DFT (PBE) gives Sr2CuWO6 (space group I4/m) (+1.5% uniaxial strain along [100]) an atomic volume of 12.9 Å^3/atom. As measured, unstrained Sr2CuWO6 (I4/m) has a volume of 12.32 Å³/atom (diffraction).
MS2 gives monoclinic FeCsTe2 (space group C2/c) a computed E_gap of 0.66 eV.
DFT (PBEsol) gives rhombohedral RuCo (space group R-3m) (remark: not the ground state; doubtful) a magnetization M of 0.29 μB per atom.
TPSS predicts that κ-Fe3AlC (space group Pm-3m) has a magnetization M of 0.70 μB per atom.